- tin niobium vanadium sulfide (SnNbVS6) [No. 8]: PBE+D3(BJ) total magnetic moment per atom 0.11 μB per atom
- NiFe [R-3m], (10-10) surface, 3.6 Å film: PBEsol total magnetic moment per atom 1.77 μB per atom
- titanium vanadium oxide (TiVO4) [No. 4]: PBE total magnetic moment per atom 0.16 μB per atom
- trirutile CoO6Ta2(001), 4.5 Å film: PBEsol total magnetic moment per atom 0.33 μB per atom
- manganese antimonide (MnSb) [No. 194], (11-20) facet, 8.0 Å film: PBEsol total magnetic moment per atom 1.60 μB per atom
- manganese zinc selenide (MnZnSe2) [No. 164], (10-10) facet, 9.8 Å film: LDA total magnetic moment per atom 1.21 μB per atom
- rubidium iron chloride (RbFeCl3) [No. 194], (10-10) facet, 12.2 Å film: r²SCAN total magnetic moment per atom 0.80 μB per atom
- TiCrI6 [R3]: r2SCAN+rVV10 total magnetic moment per atom 0.50 μB per atom
- Mn-Fe-Co compound MnFeCo2 [No. 123]: r²SCAN total magnetic moment per atom 2.26 μB per atom
- Ge2MnTe4 [No. 160], two-dimensional crystal, 1 layer: rev-vdW-DF2 total magnetic moment per atom 0.40 μB per atom
- manganosite (MnO), (110) facet, 7.9 Å film: PBE (remark: not the ground state) total magnetic moment per atom 2.37 μB per atom
- hexagonal GeMnNi(11-20) [No. 194], 6.1 Å film: PBE total magnetic moment per atom 1.09 μB per atom
- Fe-Co compound FeCo3, (001) slab, about 8 Å thick ({111} on the underlying cubic axes), with Al for the outermost Fe: PBEsol total magnetic moment per atom 1.00 μB per atom
- vanadium tin selenide (VSnSe4) [No. 12], two-dimensional crystal, 2 layers: r²SCAN total magnetic moment per atom 0.18 μB per atom
- MoFe2B4 [Immm], (001) surface, 6.2 Å film: PBEsol total magnetic moment per atom 0.45 μB per atom
- zinc nickel chromium selenide (ZnNiCr4Se8) [No. 216]: PBE (remark: doubtful) total magnetic moment per atom 0.72 μB per atom
- Co2Cu [P2/m], (001) surface, 18.2 Å film: r²SCAN total magnetic moment per atom 1.23 μB per atom
- Co, (0001) slab, about 12 Å thick, with Ir for the outermost Co: PW91 total magnetic moment per atom 1.13 μB per atom
- Co-Al compound CoAl [No. 12], (001) facet, 11.6 Å film: r²SCAN total magnetic moment per atom 0.50 μB per atom
- TiAg3 [Pm-3m]: PBEsol total magnetic moment per atom 0.52 μB per atom
- Mn-Zn-Al compound Mn2ZnAl [No. 123]: PBEsol total magnetic moment per atom 1.27 μB per atom
- Co3Ag [I4/mmm]: r²SCAN total magnetic moment per atom 1.44 μB per atom
- cobalt boride (Co2B) [No. 140]: WC total magnetic moment per atom 0.60 μB per atom [experimental value: net moment 0.54 μB/atom (at a low temperature, by magnetometry, on a single crystal)]
- manganese phosphide (MnP), (100) slab, about 8 Å thick, with As for the outermost P: LDA total magnetic moment per atom 1.09 μB per atom
- Ni-Au-Ag compound Ni2AuAg [No. 12]: PBE total magnetic moment per atom 0.21 μB per atom
- Sc-V-Sn compound ScVSn2 [No. 31], (100) facet, 4.2 Å film: LDA total magnetic moment per atom 0.67 μB per atom
- molybdenum telluride (MoTe2) [No. 205]: PBE total magnetic moment per atom 0.67 μB per atom
- hafnium vanadium oxide (HfVO4) [No. 4], (001) facet, 9.9 Å film: PBEsol total magnetic moment per atom 0.17 μB per atom
- Ru-Fe-Ni compound RuFe2Ni [No. 123], (110) facet, 4.2 Å film: PBE (remark: doubtful) total magnetic moment per atom 1.88 μB per atom
- iron cobalt boride (FeCoB) [No. 69], (110) facet, 5.3 Å film: r²SCAN total magnetic moment per atom 1.24 μB per atom
- CsVBr3 [P63/mmc], (11-20) surface, 11.2 Å film: PBEsol (remark: not the ground state) total magnetic moment per atom 0.59 μB per atom
- cuprokalininite (Cr2CuS4): LDA total magnetic moment per atom 0.71 μB per atom [experimental value: saturation moment per atom 0.657 μB (spinel, 4.5 K)]